DFT results

Calculations on perovskite VYO3 in Pnma with DFT-HSE06 yield a length of lattice vector a of 5.656 angstrom, a lattice parameter b of 7.522 angstrom, a cell length c of 5.260 angstrom, a ρ of 5.575 g/cm3, an average nearest-neighbor distance of 2.027 angstrom and a min. internuclear distance of 1.972 angstrom. In experiments on VYO3 (Pnma), a = 5.589, b = 7.55, c = 5.282 Å (diffraction, on the paper's own axes).
Calculations on FeBi2O6 in P42/mnm with DFT-PBEsol yield a length of lattice vector a of 4.873 angstrom and a cell length c of 9.733 angstrom.